Simulation summary

crystal  symmetry  system  observed  method  result
Ti₂S  P6₃/mmc  -  -  GFN1-xTB (tight binding)  average DOS within approximately ±0.2 eV of the Fermi level 2.974 states/eV per atom
Al₄GaAs₄P  I4̄m2  -  -  hybrid DFT (HSE06)  calculated min. direct gap 2.143 eV
Ga₂AlZn₃Y₆  Immm  +3.6% uniaxial strain along [001]  -  DFT (r2SCAN)  calculated band gap 0.00 eV
chalcopyrite InAgTe₂  -  +2.25% uniaxial strain along [110]  unstrained InAgTe2 (I-42d): volume 33.02 Å³/atom (diffraction)  PBEsol+D3(BJ)  volume per atom 32.0 Å³ per atom
GaTi₄B₂S  P6̄m2  -  -  DFT (PBEsol)  heat of formation -0.81 eV/atom
Pd2Cd5Cu  Cmmm  -  -  DFT (r2SCAN)  density 9.956 g/cm3; mean nearest-neighbour distance 2.855 Å; unit-cell edge length a 5.986 Å; b-axis lattice constant 7.703 Å; lattice parameter c 6.065 Å; mean distance d_avg of the 12 nearest atoms from the Cu site 2.896 Å
β1-Ni₃Si  -  -  -  r²SCAN-L  average DOS within approximately ±0.2 eV of the Fermi level 0.581 states/eV per atom; mean magnitude of the group velocity on the Fermi surface 1.483 10⁵ m/s
CdHgIn2F10  P-1  on the lattice of ZnHgIn2F10  -  DFT-LDA  calculated min. direct gap 2.050 eV